Sn2(BF4)F3 (P21/c): calculated and measured properties

Volume: calculated: r²SCAN+rVV10 14.71 Å³/atom | expt.: 16.80 Å³/atom (diffraction)